First-principles data

BEEF-vdW run on lakargiite (CaO3Zr) finished: volume = 13.3 Å³/atom; vs measured: volume = 12.87 Å³/atom (diffraction)
vdW-DF3-opt2 run on NaBa2Cu3S5 (C2/m) finished: lattice constant a = 16.418 Å, lattice constant b = 5.511 Å, lattice constant c = 10.296 Å, cell angle β = 98.48 degrees
PBE0 run on AgVO2(IO3)2 (Pccn), on the r2SCAN structure finished: theoretical least direct gap = 3.48 eV
revPBE+D3 run on cubic FeS2 finished: bulk modulus = 176 GPa; vs measured: bulk modulus = 140 GPa (pyrite, 298 K)
LAK run on rhombohedral LuNaS2 (R-3m, No. 166) finished: energy of formation = -2.10 eV/atom
r²SCAN+D4 run on chalcopyrite AlCuTe2 finished: energy of formation = -0.40 eV/atom
HSEsol run on h-InO3Y finished: theoretical band gap = 3.60 eV; vs measured: band gap = 3.8 eV (powder, diffuse reflectance edge)
optB86b-vdW run on C15 LuRh2 finished: lattice constant a = 7.411 Å; vs measured: a = 7.412 Å (C15 Cu2Mg type)
HSE06 hybrid DFT run on MgCr2O4 (Fd-3m) finished: theoretical band gap = 4.76 eV; vs measured: MgCr2O4 (Fd-3m): band gap = 3.47 eV (nanostructure, UV-vis absorbance)
revTPSS run on monoclinic GeIn2Na2S6 (Cc, No. 9) finished: volume = 26.1 Å³/atom; vs measured: volume = 25.07 Å³/atom (293 K, diffraction)
HSE06 hybrid DFT run on CsNbB2O6 (Pmn21) finished: lattice constant a = 7.561 Å, lattice constant b = 4.028 Å, lattice constant c = 9.782 Å; vs measured: a = 7.527, b = 3.988, c = 9.717 Å (diffraction, on the paper's own axes)
DFT (PBEsol) run on Ca4LaO(BO3)3 (Cm) finished: bulk modulus = 100 GPa